Relaxed structures from a DFT study of interstitial Pd in Ga2O3 (R-3c)

They can include metastable forms and reference structures, such as a clean host or a free molecule. Learned potentials proposed many of the starting structures, and made any amorphous part.

A periodic cell (Ga32O48Pd, charge +2, atomic moments summing to 1.9 μB), relaxed in r2SCAN with forces of up to 0.12 eV/Å left:
81
Lattice="-4.9855 -8.6352 0 -9.971 0 0 -4.9855 -2.8784 -8.9624" pbc="T T T"
Ga -9.989 -8.657 -8.686
Ga -12.489 -4.303 -8.686
Ga -7.469 -4.314 -8.685
Ga -14.965 -8.633 -8.462
O -9.175 -7.066 -7.941
O -11.521 -5.803 -7.94
O -9.251 -4.397 -7.939
O -13.967 -10.081 -7.798
O -9.005 -10.067 -7.832
O -16.718 -8.778 -7.797
O -11.708 -8.77 -7.833
O -14.215 -7.044 -7.795
O -6.509 -5.746 -7.833
O -14.201 -4.447 -7.831
O -11.73 -2.755 -7.83
O -6.739 -2.755 -7.832
Ga -12.48 -7.215 -7.018
Ga -7.472 -7.195 -7.019
Ga -9.994 -2.862 -7.017
Ga -4.997 -2.878 -7.025
Ga -9.98 -5.754 -6.83
Ga -17.474 -10.069 -6.413
Ga -12.475 -10.091 -6.412
Ga -14.956 -5.75 -6.413
O -10.925 -7.27 -5.675
O -8.204 -5.819 -5.68
O -10.823 -4.186 -5.674
O -15.726 -10.204 -5.597
O -10.755 -10.241 -5.597
O -13.232 -8.512 -5.597
O -8.248 -8.478 -5.583
O -15.947 -7.195 -5.596
O -13.203 -5.904 -5.583
O -5.716 -4.189 -5.596
O -8.496 -2.895 -5.582
O -13.478 -2.848 -5.595
Ga -9.976 -8.721 -4.785
Ga -14.967 -8.635 -4.776
Ga -12.554 -4.284 -4.786
Ga -7.422 -4.271 -4.787
Pd -9.982 -5.758 -4.478
Ga -12.544 -7.247 -4.171
Ga -7.413 -7.235 -4.17
Ga -4.998 -2.88 -4.179
Ga -9.991 -2.793 -4.17
O -6.487 -8.67 -3.361
O -11.469 -8.62 -3.374
O -14.249 -7.327 -3.361
O -6.763 -5.614 -3.375
O -4.019 -4.321 -3.36
O -11.717 -3.04 -3.373
O -6.733 -3.004 -3.36
O -9.21 -1.274 -3.36
O -4.239 -1.312 -3.358
O -9.143 -7.331 -3.283
O -11.762 -5.698 -3.278
O -9.04 -4.245 -3.283
Ga -5.011 -5.766 -2.545
Ga -7.49 -1.425 -2.544
Ga -2.49 -1.45 -2.544
Ga -9.986 -5.76 -2.126
Ga -9.97 -8.653 -1.938
Ga -14.968 -8.637 -1.932
Ga -12.494 -4.324 -1.936
Ga -7.485 -4.302 -1.94
O -5.75 -4.472 -1.162
O -3.246 -2.74 -1.159
O -5.998 -1.435 -1.159
O -13.225 -8.761 -1.125
O -8.234 -8.763 -1.126
O -5.764 -7.069 -1.126
O -13.456 -5.772 -1.123
O -8.258 -2.746 -1.124
O -10.96 -1.449 -1.124
O -10.714 -7.118 -1.017
O -8.444 -5.714 -1.017
O -10.79 -4.449 -1.015
Ga -4.999 -2.883 -0.494
Ga -12.495 -7.204 -0.27
Ga -7.477 -7.214 -0.272
Ga -9.976 -2.858 -0.271

A periodic cell (Ga32O48Pd, charge +4), relaxed in r2SCAN with forces of up to 0.34 eV/Å left:
81
Lattice="-4.9855 -8.6352 0 -9.971 0 0 -4.9855 -2.8784 -8.9624" pbc="T T T"
Ga -14.938 -8.66 -8.609
Ga -9.945 -8.622 -8.609
Ga -12.476 -4.318 -8.608
O -13.922 -10.117 -7.767
O -8.956 -10.034 -7.81
O -16.654 -8.807 -7.812
O -11.694 -8.794 -7.803
O -14.211 -7.057 -7.804
O -9.194 -7.014 -7.766
O -11.449 -5.745 -7.804
O -6.631 -5.688 -7.803
O -14.244 -4.469 -7.767
O -9.067 -4.36 -7.798
O -6.701 -2.913 -7.8
O -11.75 -2.754 -7.81
Ga -7.453 -7.3 -7.035
Ga -12.449 -7.199 -6.985
Ga -10.059 -2.842 -7.033
Ga -4.892 -2.819 -7.031
Ga -7.465 -4.318 -6.694
Ga -17.436 -10.076 -6.388
Ga -12.441 -9.973 -6.364
Ga -14.859 -5.822 -6.365
Ga -10.053 -5.803 -6.364
O -10.717 -10.262 -5.59
O -15.674 -10.214 -5.586
O -13.229 -8.472 -5.571
O -8.229 -8.483 -5.585
O -15.97 -7.17 -5.591
O -10.963 -7.235 -5.569
O -13.164 -5.893 -5.57
O -10.668 -4.167 -5.592
O -13.453 -2.898 -5.584
O -8.252 -5.751 -5.539
O -5.838 -4.289 -5.54
O -8.311 -2.924 -5.538
Ga -14.942 -8.618 -4.757
Ga -9.977 -8.645 -4.758
Ga -12.438 -4.332 -4.76
Pd -7.467 -4.321 -4.303
Ga -7.48 -7.251 -4.156
Ga -4.92 -2.864 -4.151
Ga -9.996 -2.842 -4.157
Ga -12.454 -7.199 -4.124
O -6.453 -8.642 -3.383
O -9.211 -7.289 -3.367
O -4.022 -4.347 -3.369
O -11.716 -3.034 -3.385
O -9.168 -1.321 -3.367
O -4.227 -1.279 -3.382
O -11.472 -8.651 -3.332
O -14.199 -7.321 -3.329
O -11.686 -5.622 -3.332
O -6.765 -5.718 -3.152
O -9.027 -4.23 -3.152
O -6.607 -3.015 -3.15
Ga -2.477 -1.441 -2.719
Ga -9.991 -5.797 -2.456
Ga -4.926 -5.767 -2.456
Ga -7.485 -1.397 -2.456
Ga -14.933 -8.626 -1.941
Ga -9.977 -8.635 -1.942
Ga -12.446 -4.337 -1.944
Ga -7.469 -4.323 -1.609
O -8.194 -8.71 -1.206
O -3.312 -2.763 -1.209
O -10.902 -1.501 -1.207
O -13.225 -8.774 -1.071
O -10.705 -7.084 -1.074
O -5.731 -7.1 -1.058
O -13.428 -5.743 -1.074
O -10.737 -4.437 -1.062
O -5.93 -1.428 -1.057
O -8.484 -5.77 -1.02
O -5.708 -4.481 -1.022
O -8.208 -2.717 -1.023
Ga -12.453 -7.199 -0.291
Ga -7.468 -7.195 -0.267
Ga -9.948 -2.886 -0.27
Ga -4.986 -2.891 -0.269
Ga -2.484 -1.452 -0.141

A periodic cell (Ga32O48Pd), relaxed in r2SCAN with forces of up to 0.16 eV/Å left:
81
Lattice="-4.9855 -8.6352 0 -9.971 0 0 -4.9855 -2.8784 -8.9624" pbc="T T T"
Ga -14.962 -8.636 -8.661
Ga -12.44 -4.32 -8.676
Ga -9.963 -8.622 -8.568
Ga -7.449 -4.297 -8.624
O -6.508 -5.869 -7.982
O -14.153 -7.064 -7.889
O -14.187 -4.432 -7.911
O -6.754 -2.641 -7.935
O -13.998 -10.051 -7.832
O -8.975 -10.067 -7.793
O -16.686 -8.78 -7.827
O -11.706 -8.726 -7.818
O -9.211 -7.049 -7.806
O -11.461 -5.739 -7.839
O -9.191 -4.421 -7.805
O -11.723 -2.756 -7.814
Ga -5.015 -2.859 -7.068
Ga -12.442 -7.172 -7.001
Ga -7.479 -7.216 -7.007
Ga -9.986 -2.847 -7.012
Ga -14.947 -5.796 -6.668
Ga -12.467 -10.037 -6.454
Ga -17.474 -10.085 -6.387
Ga -9.977 -5.738 -6.413
O -6.131 -4.129 -6.196
O -15.749 -10.198 -5.582
O -10.739 -10.196 -5.579
O -13.226 -8.485 -5.591
O -8.257 -8.512 -5.582
O -15.951 -7.256 -5.642
O -10.948 -7.183 -5.595
O -13.173 -5.873 -5.626
O -8.25 -5.904 -5.571
O -10.724 -4.173 -5.584
O -13.503 -2.906 -5.573
O -8.523 -2.777 -5.61
Ga -7.608 -4.223 -4.887
Ga -14.956 -8.637 -4.765
Ga -9.993 -8.611 -4.766
Ga -12.447 -4.301 -4.735
Pd -5.429 -5.093 -4.499
Ga -12.458 -7.181 -4.178
Ga -7.513 -7.219 -4.157
Ga -9.986 -2.843 -4.174
Ga -4.964 -2.763 -4.105
O -11.484 -8.63 -3.354
O -9.25 -7.319 -3.354
O -11.696 -5.621 -3.351
O -8.975 -4.304 -3.39
O -6.74 -2.987 -3.355
O -6.481 -8.636 -3.35
O -14.161 -7.341 -3.306
O -11.67 -2.968 -3.33
O -9.211 -1.298 -3.346
O -4.207 -1.249 -3.334
O -3.857 -4.194 -3.204
O -6.836 -5.868 -2.998
Ga -9.958 -5.747 -2.54
Ga -7.477 -1.419 -2.527
Ga -2.481 -1.417 -2.501
Ga -4.924 -5.826 -2.294
Ga -14.938 -8.646 -1.933
Ga -9.971 -8.611 -1.928
Ga -12.422 -4.284 -1.88
Ga -7.465 -4.335 -1.942
O -13.197 -8.763 -1.106
O -8.233 -8.742 -1.13
O -10.737 -7.064 -1.108
O -8.492 -5.739 -1.074
O -10.69 -4.456 -1.149
O -5.727 -4.441 -1.067
O -8.21 -2.754 -1.142
O -3.232 -2.708 -1.084
O -10.94 -1.424 -1.115
O -5.946 -1.433 -1.11
O -5.661 -7.109 -1.002
O -13.398 -5.731 -1.033
Ga -9.952 -2.876 -0.385
Ga -12.446 -7.207 -0.257
Ga -7.477 -7.17 -0.328
Ga -4.958 -2.86 -0.274

A periodic cell (Ga32O48Pd, charge -2), relaxed in r2SCAN with forces of up to 0.25 eV/Å left:
81
Lattice="-4.9855 -8.6352 0 -9.971 0 0 -4.9855 -2.8784 -8.9624" pbc="T T T"
Ga -10.008 -8.655 -8.678
Ga -12.474 -4.307 -8.659
Ga -14.962 -8.641 -8.584
Ga -7.501 -4.374 -8.582
O -6.354 -5.805 -7.99
O -9.363 -4.358 -8.017
O -9.236 -7.092 -7.918
O -11.508 -5.782 -7.865
O -13.985 -10.084 -7.827
O -9.014 -10.07 -7.844
O -16.708 -8.776 -7.805
O -11.72 -8.793 -7.837
O -14.161 -7.084 -7.839
O -14.177 -4.425 -7.835
O -6.733 -2.781 -7.805
O -11.741 -2.735 -7.833
Ga -12.461 -7.22 -6.995
Ga -7.464 -7.178 -7.048
Ga -10.003 -2.858 -6.998
Ga -4.969 -2.88 -7.014
Ga -9.998 -5.748 -6.644
Ga -14.934 -5.769 -6.487
Ga -17.467 -10.058 -6.395
Ga -12.458 -10.057 -6.416
O -7.994 -5.522 -6.334
O -15.728 -10.18 -5.586
O -10.725 -10.212 -5.597
O -13.253 -8.509 -5.612
O -8.254 -8.491 -5.614
O -11.007 -7.258 -5.62
O -15.931 -7.175 -5.604
O -13.224 -5.886 -5.608
O -5.646 -4.182 -5.623
O -10.798 -4.136 -5.644
O -13.44 -2.863 -5.592
O -8.484 -2.813 -5.598
Ga -7.378 -4.268 -4.927
Ga -14.965 -8.614 -4.778
Ga -12.484 -4.319 -4.765
Ga -9.969 -8.651 -4.729
Pd -9.187 -5.675 -4.48
Ga -12.481 -7.216 -4.19
Ga -4.975 -2.892 -4.18
Ga -9.977 -2.835 -4.156
Ga -7.44 -7.231 -4.098
O -11.533 -8.663 -3.369
O -14.215 -7.324 -3.359
O -11.736 -3.009 -3.353
O -6.734 -3.009 -3.405
O -9.216 -1.253 -3.366
O -6.486 -8.667 -3.346
O -11.816 -5.644 -3.319
O -6.654 -5.618 -3.293
O -4.019 -4.32 -3.349
O -4.23 -1.403 -3.328
O -9.223 -7.603 -3.194
O -9.173 -3.999 -2.931
Ga -7.5 -1.46 -2.551
Ga -4.965 -5.766 -2.518
Ga -2.5 -1.453 -2.5
Ga -10.073 -5.782 -2.347
Ga -12.497 -4.327 -1.95
Ga -7.514 -4.33 -1.98
Ga -9.979 -8.695 -1.878
Ga -14.955 -8.645 -1.944
O -6.01 -1.466 -1.154
O -13.23 -8.755 -1.115
O -8.209 -8.825 -1.069
O -5.758 -7.102 -1.092
O -13.473 -5.773 -1.106
O -8.47 -5.779 -1.066
O -5.779 -4.456 -1.12
O -3.251 -2.777 -1.105
O -10.938 -1.453 -1.149
O -10.758 -7.113 -1.046
O -10.819 -4.526 -1.02
O -8.181 -2.718 -1.049
Ga -9.952 -2.903 -0.383
Ga -5.009 -2.896 -0.384
Ga -12.5 -7.205 -0.262
Ga -7.495 -7.236 -0.281

A periodic cell (Ga32O48Pd, charge -1, atomic moments summing to 0.9 μB), relaxed in r2SCAN with forces of up to 0.16 eV/Å left:
81
Lattice="-4.9855 -8.6352 0 -9.971 0 0 -4.9855 -2.8784 -8.9624" pbc="T T T"
Ga -14.964 -8.633 -8.657
Ga -12.439 -4.321 -8.673
Ga -9.965 -8.623 -8.578
Ga -7.442 -4.293 -8.61
O -6.511 -5.883 -7.994
O -6.754 -2.623 -7.952
O -14.16 -7.062 -7.879
O -14.183 -4.43 -7.912
O -14.001 -10.052 -7.835
O -8.977 -10.067 -7.798
O -16.687 -8.779 -7.826
O -11.709 -8.72 -7.826
O -9.213 -7.052 -7.811
O -11.46 -5.739 -7.837
O -9.19 -4.42 -7.804
O -11.717 -2.755 -7.82
Ga -5.015 -2.86 -7.057
Ga -12.446 -7.173 -7
Ga -7.483 -7.214 -7.003
Ga -9.984 -2.848 -7.01
Ga -14.953 -5.783 -6.656
Ga -12.466 -10.041 -6.462
Ga -17.468 -10.083 -6.389
Ga -9.984 -5.74 -6.413
O -6.154 -4.137 -6.237
O -15.741 -10.195 -5.586
O -10.741 -10.194 -5.587
O -13.223 -8.493 -5.597
O -8.256 -8.513 -5.583
O -15.951 -7.262 -5.64
O -10.945 -7.191 -5.597
O -13.162 -5.88 -5.623
O -8.266 -5.917 -5.58
O -10.729 -4.173 -5.587
O -13.485 -2.894 -5.587
O -8.522 -2.781 -5.611
Ga -7.595 -4.234 -4.892
Ga -14.951 -8.637 -4.762
Ga -9.992 -8.618 -4.766
Ga -12.456 -4.295 -4.731
Pd -5.436 -5.099 -4.483
Ga -12.454 -7.181 -4.18
Ga -7.514 -7.214 -4.156
Ga -9.98 -2.845 -4.176
Ga -4.969 -2.782 -4.1
O -11.484 -8.63 -3.353
O -9.257 -7.324 -3.353
O -11.688 -5.624 -3.351
O -8.984 -4.306 -3.391
O -6.485 -8.639 -3.35
O -14.149 -7.365 -3.307
O -11.656 -2.958 -3.327
O -6.754 -2.972 -3.332
O -9.214 -1.301 -3.343
O -4.21 -1.252 -3.335
O -3.824 -4.176 -3.192
O -6.872 -5.885 -2.974
Ga -9.954 -5.747 -2.541
Ga -7.482 -1.414 -2.522
Ga -2.483 -1.418 -2.5
Ga -4.919 -5.819 -2.314
Ga -14.939 -8.644 -1.936
Ga -9.972 -8.612 -1.931
Ga -12.416 -4.28 -1.874
Ga -7.464 -4.331 -1.949
O -13.197 -8.764 -1.103
O -8.235 -8.739 -1.133
O -10.739 -7.065 -1.107
O -8.502 -5.73 -1.062
O -10.688 -4.455 -1.147
O -5.727 -4.436 -1.063
O -8.213 -2.755 -1.131
O -3.227 -2.699 -1.076
O -10.939 -1.42 -1.11
O -5.942 -1.427 -1.1
O -5.655 -7.105 -1.009
O -13.394 -5.732 -1.031
Ga -9.952 -2.875 -0.378
Ga -12.448 -7.207 -0.257
Ga -7.475 -7.162 -0.344
Ga -4.954 -2.86 -0.275

A periodic cell (Ga32O48Pd, charge +1, atomic moments summing to 1 μB), relaxed in r2SCAN with forces of up to 0.12 eV/Å left:
81
Lattice="-4.9855 -8.6352 0 -9.971 0 0 -4.9855 -2.8784 -8.9624" pbc="T T T"
Ga -9.998 -8.662 -8.671
Ga -12.471 -4.307 -8.67
Ga -7.463 -4.31 -8.687
Ga -14.944 -8.624 -8.501
O -9.171 -7.07 -7.939
O -11.48 -5.785 -7.903
O -6.459 -5.745 -7.887
O -9.239 -4.394 -7.928
O -13.969 -10.082 -7.806
O -9.005 -10.076 -7.82
O -16.699 -8.782 -7.813
O -11.719 -8.772 -7.843
O -14.18 -7.046 -7.805
O -14.183 -4.444 -7.829
O -6.731 -2.754 -7.834
O -11.727 -2.748 -7.833
Ga -7.43 -7.19 -7.057
Ga -12.452 -7.205 -6.998
Ga -9.995 -2.863 -7.007
Ga -4.99 -2.886 -7.015
Ga -9.899 -5.757 -6.771
Ga -17.471 -10.077 -6.404
Ga -12.471 -10.086 -6.415
Ga -14.938 -5.754 -6.417
O -8.043 -5.836 -5.799
O -10.95 -7.294 -5.667
O -15.721 -10.195 -5.599
O -10.748 -10.234 -5.598
O -13.226 -8.517 -5.587
O -8.245 -8.487 -5.605
O -15.899 -7.216 -5.614
O -13.197 -5.896 -5.571
O -5.707 -4.187 -5.608
O -10.825 -4.138 -5.647
O -13.467 -2.857 -5.581
O -8.485 -2.893 -5.594
Ga -9.969 -8.705 -4.778
Ga -14.955 -8.641 -4.772
Ga -7.431 -4.293 -4.808
Ga -12.539 -4.294 -4.733
Pd -9.979 -5.757 -4.479
Ga -7.427 -7.225 -4.225
Ga -5.009 -2.876 -4.184
Ga -9.998 -2.811 -4.176
Ga -12.534 -7.223 -4.149
O -6.498 -8.66 -3.376
O -11.48 -8.622 -3.362
O -6.769 -5.622 -3.388
O -11.721 -3.03 -3.351
O -6.739 -2.998 -3.37
O -9.216 -1.282 -3.358
O -4.242 -1.322 -3.356
O -9.14 -7.379 -3.309
O -14.258 -7.33 -3.349
O -4.067 -4.302 -3.343
O -9.015 -4.221 -3.288
O -11.923 -5.679 -3.161
Ga -2.493 -1.441 -2.55
Ga -5.029 -5.764 -2.539
Ga -7.495 -1.429 -2.54
Ga -10.071 -5.758 -2.186
Ga -7.513 -4.31 -1.961
Ga -9.968 -8.654 -1.949
Ga -14.974 -8.629 -1.942
Ga -12.538 -4.328 -1.901
O -5.785 -4.47 -1.153
O -13.233 -8.762 -1.121
O -8.237 -8.769 -1.122
O -5.783 -7.073 -1.127
O -13.507 -5.773 -1.069
O -8.486 -5.732 -1.055
O -8.247 -2.743 -1.113
O -3.264 -2.735 -1.143
O -10.959 -1.44 -1.136
O -5.995 -1.434 -1.15
O -10.725 -7.123 -1.029
O -10.796 -4.446 -1.018
Ga -5.018 -2.892 -0.457
Ga -12.499 -7.206 -0.268
Ga -7.495 -7.208 -0.284
Ga -9.969 -2.854 -0.285

A periodic cell (Ga32O48Pd, charge +3, atomic moments summing to 1 μB), relaxed in r2SCAN with forces of up to 0.11 eV/Å left:
81
Lattice="-4.9855 -8.6352 0 -9.971 0 0 -4.9855 -2.8784 -8.9624" pbc="T T T"
Ga -9.973 -8.664 -8.688
Ga -12.472 -4.311 -8.684
Ga -7.45 -4.305 -8.695
Ga -14.948 -8.621 -8.449
O -9.144 -7.073 -7.962
O -9.234 -4.375 -7.955
O -11.495 -5.804 -7.933
O -13.935 -10.059 -7.801
O -8.984 -10.075 -7.831
O -16.698 -8.798 -7.799
O -11.675 -8.742 -7.803
O -14.199 -7.035 -7.796
O -6.494 -5.737 -7.836
O -14.182 -4.452 -7.838
O -11.703 -2.785 -7.8
O -6.726 -2.744 -7.839
Ga -12.473 -7.191 -7.017
Ga -7.441 -7.205 -7.048
Ga -4.979 -2.884 -7.033
Ga -9.952 -2.843 -7.043
Ga -9.919 -5.752 -6.867
Ga -17.46 -10.079 -6.411
Ga -12.451 -10.081 -6.416
Ga -14.934 -5.749 -6.417
O -8.189 -5.806 -5.714
O -15.704 -10.23 -5.607
O -10.738 -10.239 -5.595
O -13.192 -8.497 -5.59
O -8.228 -8.477 -5.591
O -15.924 -7.202 -5.612
O -10.835 -7.191 -5.609
O -13.182 -5.909 -5.57
O -10.779 -4.292 -5.592
O -5.69 -4.184 -5.605
O -8.491 -2.894 -5.591
O -13.46 -2.85 -5.584
Ga -9.947 -8.735 -4.79
Ga -14.947 -8.642 -4.785
Ga -12.563 -4.287 -4.757
Ga -7.394 -4.264 -4.821
Pd -9.97 -5.758 -4.481
Ga -7.378 -7.229 -4.204
Ga -4.994 -2.874 -4.177
Ga -9.994 -2.781 -4.171
Ga -12.547 -7.252 -4.14
O -6.481 -8.666 -3.377
O -11.45 -8.622 -3.371
O -14.251 -7.332 -3.356
O -9.162 -7.224 -3.369
O -6.759 -5.607 -3.392
O -9.106 -4.325 -3.352
O -11.713 -3.04 -3.371
O -6.749 -3.02 -3.371
O -9.203 -1.277 -3.366
O -4.237 -1.286 -3.354
O -4.016 -4.315 -3.349
O -11.751 -5.711 -3.247
Ga -2.481 -1.438 -2.55
Ga -5.006 -5.768 -2.544
Ga -7.489 -1.435 -2.545
Ga -10.021 -5.764 -2.094
Ga -9.989 -8.674 -1.918
Ga -14.961 -8.632 -1.928
Ga -12.499 -4.312 -1.913
Ga -7.467 -4.325 -1.944
O -8.237 -8.732 -1.161
O -5.741 -4.482 -1.166
O -8.265 -2.774 -1.158
O -3.242 -2.719 -1.162
O -6.005 -1.458 -1.16
O -13.214 -8.772 -1.122
O -5.758 -7.064 -1.124
O -13.447 -5.779 -1.125
O -10.956 -1.441 -1.13
O -10.707 -7.142 -1.007
O -8.445 -5.713 -1.029
O -10.796 -4.444 -0.999
Ga -4.992 -2.896 -0.512
Ga -12.491 -7.211 -0.266
Ga -7.468 -7.206 -0.277
Ga -9.968 -2.852 -0.273

A periodic cell (Ga32O48Pd, charge +1, atomic moments summing to 1 μB), relaxed in r2SCAN with forces of up to 0.20 eV/Å left:
81
Lattice="-4.9855 -8.6352 0 -9.971 0 0 -4.9855 -2.8784 -8.9624" pbc="T T T"
Ga -14.988 -8.661 -8.659
Ga -12.447 -4.304 -8.689
Ga -7.485 -4.304 -8.654
Ga -9.962 -8.616 -8.514
O -14.122 -7.08 -7.942
O -6.471 -5.772 -7.883
O -11.455 -5.736 -7.864
O -14.215 -4.38 -7.919
O -14 -10.071 -7.814
O -8.99 -10.073 -7.798
O -16.714 -8.772 -7.842
O -11.714 -8.776 -7.813
O -9.194 -7.038 -7.787
O -9.201 -4.439 -7.81
O -11.73 -2.751 -7.828
O -6.755 -2.732 -7.838
Ga -12.387 -7.199 -7.028
Ga -7.461 -7.195 -6.995
Ga -9.996 -2.873 -7.008
Ga -5.026 -2.85 -7.007
Ga -14.79 -5.775 -6.789
Ga -17.483 -10.072 -6.399
Ga -12.497 -10.062 -6.41
Ga -9.954 -5.743 -6.395
O -15.967 -7.349 -5.694
O -13.034 -5.862 -5.728
O -15.765 -10.234 -5.586
O -10.756 -10.159 -5.596
O -13.244 -8.483 -5.594
O -8.268 -8.507 -5.568
O -10.92 -7.2 -5.599
O -10.714 -4.182 -5.59
O -5.909 -4.017 -5.639
O -13.49 -2.89 -5.588
O -8.523 -2.821 -5.576
O -8.211 -5.879 -5.532
Ga -14.972 -8.705 -4.778
Ga -9.997 -8.628 -4.756
Ga -12.45 -4.295 -4.793
Ga -7.605 -4.239 -4.739
Pd -5.247 -5.712 -4.601
Ga -12.454 -7.194 -4.211
Ga -10.03 -2.868 -4.172
Ga -5.042 -2.805 -4.182
Ga -7.575 -7.226 -4.12
O -11.517 -8.638 -3.362
O -11.76 -5.611 -3.359
O -11.758 -2.999 -3.354
O -6.517 -8.629 -3.349
O -14.202 -7.302 -3.346
O -9.293 -7.327 -3.333
O -9.052 -4.296 -3.338
O -4.078 -4.274 -3.331
O -6.762 -3.03 -3.334
O -9.253 -1.303 -3.348
O -4.261 -1.285 -3.344
O -6.905 -5.741 -3.05
Ga -10.019 -5.757 -2.523
Ga -7.502 -1.431 -2.543
Ga -2.536 -1.425 -2.526
Ga -5.04 -5.763 -2.22
Ga -12.501 -4.308 -1.955
Ga -14.98 -8.638 -1.943
Ga -10.006 -8.625 -1.928
Ga -7.531 -4.331 -1.877
O -13.24 -8.753 -1.13
O -8.261 -8.76 -1.113
O -10.775 -7.069 -1.114
O -8.535 -5.764 -1.057
O -13.462 -5.727 -1.052
O -10.774 -4.462 -1.141
O -8.256 -2.731 -1.136
O -3.271 -2.748 -1.107
O -10.993 -1.429 -1.141
O -5.984 -1.438 -1.123
O -5.724 -7.114 -1.008
O -5.786 -4.442 -1.01
Ga -10.013 -2.883 -0.459
Ga -12.486 -7.206 -0.271
Ga -7.511 -7.197 -0.277
Ga -4.986 -2.851 -0.265

A periodic cell (Ga32O48Pd), relaxed in r2SCAN with forces of up to 0.20 eV/Å left:
81
Lattice="-4.9855 -8.6352 0 -9.971 0 0 -4.9855 -2.8784 -8.9624" pbc="T T T"
Ga -14.974 -8.64 -8.665
Ga -9.948 -8.605 -8.691
Ga -7.471 -4.261 -8.683
Ga -12.427 -4.143 -8.591
O -8.975 -10.051 -7.861
O -13.947 -10.048 -7.852
O -16.713 -8.735 -7.855
O -9.205 -7.038 -7.852
O -6.488 -5.714 -7.877
O -14.205 -4.409 -7.859
O -11.657 -8.766 -7.814
O -9.153 -4.384 -7.834
O -6.704 -2.715 -7.848
O -11.658 -2.645 -7.833
O -14.33 -7.194 -7.627
O -11.318 -5.544 -7.649
Ga -7.458 -7.167 -7.051
Ga -9.934 -2.84 -6.997
Ga -4.972 -2.838 -7.03
Ga -12.431 -7.246 -6.809
Ga -12.429 -10.063 -6.439
Ga -17.433 -10.029 -6.426
Ga -14.945 -5.75 -6.433
Ga -9.914 -5.712 -6.367
O -8.18 -5.883 -5.651
O -15.697 -10.164 -5.625
O -10.694 -10.185 -5.608
O -8.236 -8.483 -5.613
O -15.949 -7.171 -5.587
O -13.21 -5.869 -5.571
O -5.708 -4.168 -5.639
O -10.69 -4.125 -5.577
O -13.411 -2.856 -5.622
O -8.43 -2.838 -5.615
O -13.16 -8.52 -5.538
O -10.911 -7.159 -5.542
Ga -7.449 -4.296 -4.893
Ga -14.95 -8.599 -4.81
Ga -9.948 -8.627 -4.764
Ga -12.424 -4.286 -4.783
Ga -7.471 -7.185 -4.209
Ga -4.952 -2.862 -4.211
Ga -9.929 -2.844 -4.158
Ga -12.442 -7.171 -4.111
O -8.986 -4.42 -3.534
O -9.225 -1.197 -3.461
O -6.502 -8.6 -3.37
O -14.183 -7.283 -3.355
O -9.197 -7.316 -3.37
O -11.692 -5.594 -3.352
O -6.655 -5.618 -3.436
O -3.965 -4.284 -3.39
O -6.701 -2.98 -3.438
O -4.223 -1.298 -3.362
O -11.465 -8.623 -3.342
O -11.671 -2.97 -3.347
Ga -7.499 -1.421 -2.575
Ga -9.964 -5.751 -2.545
Ga -4.938 -5.723 -2.547
Ga -2.488 -1.4 -2.547
Ga -7.468 -4.362 -2.221
Ga -14.95 -8.598 -1.977
Ga -12.45 -4.277 -1.953
Ga -9.969 -8.62 -1.944
O -8.645 -2.725 -1.702
O -8.453 -5.775 -1.173
O -5.637 -4.435 -1.182
O -13.211 -8.746 -1.115
O -8.244 -8.733 -1.129
O -10.727 -7.051 -1.128
O -5.73 -7.038 -1.134
O -13.41 -5.732 -1.141
O -10.726 -4.445 -1.108
O -3.231 -2.713 -1.13
O -5.987 -1.424 -1.119
O -10.989 -1.348 -1.136
Ga -10.052 -2.797 -0.359
Ga -7.459 -7.172 -0.308
Ga -12.462 -7.146 -0.309
Ga -4.947 -2.831 -0.278
Pd -7.683 -3.564 -0.053

A periodic cell (Ga32O48Pd), relaxed in r2SCAN with forces of up to 0.22 eV/Å left:
81
Lattice="-4.9855 -8.6352 0 -9.971 0 0 -4.9855 -2.8784 -8.9624" pbc="T T T"
Ga -9.998 -8.659 -8.693
Ga -12.472 -4.316 -8.656
Ga -7.471 -4.344 -8.666
Ga -14.959 -8.656 -8.568
O -9.214 -7.089 -7.922
O -11.505 -5.807 -7.9
O -6.443 -5.771 -7.907
O -9.25 -4.432 -7.903
O -11.736 -2.745 -7.851
O -13.977 -10.097 -7.822
O -9.005 -10.064 -7.836
O -16.701 -8.813 -7.805
O -11.715 -8.786 -7.848
O -14.186 -7.081 -7.837
O -14.192 -4.445 -7.837
O -6.723 -2.773 -7.829
Ga -7.453 -7.226 -7.111
Ga -12.47 -7.223 -7.012
Ga -10.001 -2.881 -7.022
Ga -4.97 -2.88 -7.029
Ga -10.024 -5.789 -6.646
Ga -14.942 -5.782 -6.462
Ga -17.457 -10.072 -6.396
Ga -12.458 -10.069 -6.429
O -7.988 -5.848 -5.941
O -10.875 -4.129 -5.735
O -15.713 -10.19 -5.589
O -10.735 -10.217 -5.597
O -13.218 -8.512 -5.605
O -8.249 -8.479 -5.596
O -15.901 -7.22 -5.615
O -10.959 -7.238 -5.636
O -13.215 -5.901 -5.604
O -5.652 -4.188 -5.627
O -13.457 -2.852 -5.596
O -8.472 -2.851 -5.596
Ga -7.338 -4.246 -4.888
Ga -9.976 -8.653 -4.754
Ga -14.942 -8.625 -4.773
Ga -12.505 -4.313 -4.783
Pd -9.328 -5.38 -4.438
Ga -12.471 -7.206 -4.187
Ga -7.442 -7.218 -4.199
Ga -4.971 -2.87 -4.182
Ga -9.993 -2.812 -4.161
O -11.498 -8.644 -3.36
O -6.491 -8.648 -3.36
O -14.208 -7.318 -3.361
O -6.729 -5.615 -3.374
O -4.025 -4.324 -3.364
O -11.744 -3.013 -3.373
O -6.739 -3.016 -3.388
O -9.206 -1.26 -3.364
O -9.194 -7.463 -3.275
O -11.759 -5.648 -3.317
O -4.232 -1.346 -3.347
O -9.228 -4.008 -2.857
Ga -4.998 -5.766 -2.543
Ga -7.492 -1.445 -2.529
Ga -2.49 -1.441 -2.535
Ga -10.072 -5.804 -2.273
Ga -9.964 -8.684 -1.928
Ga -14.958 -8.636 -1.948
Ga -12.496 -4.326 -1.948
Ga -7.517 -4.314 -1.942
O -5.769 -4.468 -1.153
O -13.23 -8.76 -1.122
O -8.223 -8.8 -1.098
O -5.764 -7.085 -1.123
O -13.467 -5.778 -1.12
O -8.471 -5.775 -1.067
O -3.257 -2.76 -1.134
O -8.195 -2.714 -1.052
O -10.943 -1.458 -1.146
O -5.978 -1.454 -1.14
O -10.735 -7.14 -1.048
O -10.847 -4.514 -0.968
Ga -5 -2.897 -0.381
Ga -12.495 -7.211 -0.277
Ga -7.487 -7.229 -0.288
Ga -9.963 -2.905 -0.34
